First-principles data

Crystal	Symmetry	Case	Functional	Remark	Result	experimental value
TaAs	F4̄3m	-	SCAN	-	density of states within about 0.2 eV of the Fermi level 1.150 states/eV per atom; mean Fermi velocity 3.064 10⁵ m/s	-
Ga₂NbSbO₈	Cm	-	PBEsol	-	static dielectric constant 15.6	-
PbSi₃C₃Sn	P3m1	-	rev-vdW-DF2	-	density of states within about 0.2 eV of the Fermi level 0.229 states/eV per atom	-
CoRhAs	P6̄2m	at 2 gigapascals	PBEsol	-	magnetic moment 0.37 μB per atom	-
GaAlNP	Pm	[010]–[100] shear strain: +4.5%	r2SCAN+D3(BJ)	-	density of states within about 0.2 eV of the Fermi level 0.054 states/eV per atom	-
bronze-phase TiO₂	-	under uniaxial strain of +3.6% in the [010] direction	LDA	-	hole mass (harmonic mean over directions) 3.491 m_e; energy relative to the unstrained cell 11.94 meV/atom; uniaxial stress, positive in tension 9.205 GPa	unstrained TiO2 (anatase, I41/amd): hole mass 0.8 m_e (298 K)
TaVCN	P3m1	-	PET-OMat-S (machine-learned potential)	-	bulk modulus 314 GPa	-
ordered Cd₀.₇₅Mg₀.₂₅Se₀.₇₅Te₀.₂₅	P3m1	under uniaxial strain of +1.5% in the [112̄0] direction	HSE06@PBE	-	calculated smallest direct gap 1.402 eV	-
Co₃Pd₂Ni₂	R3m	under biaxial strain of -1.6% in the (0001) plane	PBE	-	lattice constant a 2.574 Å; lattice constant c 44.34 Å; density 9.929 g/cm³; mean distance to the nearest neighbour 2.512 Å; shortest distance from Pd to its first shell of neighbours 2.574 Å; longest distance from Pd to its first shell of neighbours 2.673 Å	-
ordered InSb₀.₇₅P₀.₂₅	P4̄3m	-	AM05	-	bulk modulus 45 GPa	-
ordered Cd₀.₈Zn₀.₂Te	R3m	-	PBEsol	-	lowest optical phonon at the zone centre (negative if imaginary) 22.52 cm⁻¹	-
TiMoN₂	P6̄m2	under biaxial strain of +0.8% in the (0001) plane	CHGNet 0.3.0 (machine-learned potential)	-	volume 10.1 Å³ per atom	-
cubic perovskite KMnF₃	Pm3̄m	-	PBEsol	-	volume 14.4 Å³ per atom	volume 14.65 Å³/atom (293 K, diffraction)
PbSrTi₂O₆	P6̄m2	-	r2SCAN	-	density 5.973 g/cm³; mean distance to the nearest neighbour 2.125 Å; lattice constant a 5.560 Å; lattice constant c 5.053 Å; mean distance from the Ti site to its 6 nearest neighbours 1.962 Å	-
h-MgO	-	-	PBEsol	-	volume 11.1 Å³ per atom	MgO (Fm-3m): volume 9.34 Å³/atom (diffraction)
rock salt SiC	Fm3̄m	-	PBE	-	formation energy 0.47 eV per atom	SiC (F-43m): formation enthalpy -73.1 kJ/mol (give or take 0.033, at 298 K)
Ca₄PSbO	I4mm	keeping the Ca₄AsSbO lattice	PBEsol	-	mean distance to the nearest neighbour 2.578 Å; mean distance from the P site to its 9 nearest neighbours 3.116 Å	-
Pt₅Ga₃	Cmmm	at 15 gigapascals	PET-MAD-S 1.6 (machine-learned potential)	-	volume 13.9 Å³ per atom	Pt5Ga3 (Cmmm) at ambient pressure: volume 14.74 Å³/atom (diffraction)
MgCd2SSe2	Imm2	-1.2% biaxial strain in the (001) plane	PET-OMAD-S (machine-learned potential)	without LO-TO splitting	highest zone-center phonon 332 cm⁻¹	-
ordered Ge₀.₂Si₀.₈C	R3m	keeping the SnSi₄C₅ lattice	r2SCAN+D3(BJ)	-	calculated band gap 2.10 eV	-
CrZn₃As₂Cl₂	Cmm2	-	r2SCAN+rVV10	-	magnetic moment 0.50 μB per atom	-
infinite-layer CaCuO₂	-	-	PBE	-	volume 12.1 Å³ per atom	-
SrNbSbS₆	P312	+3% axial strain along [0001] at fixed cross-section	LDA	-	energy relative to the unstrained cell 2.816 meV/atom; uniaxial stress, positive in tension 1.213 GPa	-
D023 HfAl₃	-	-	r2SCAN	-	volume 16.8 Å³ per atom	-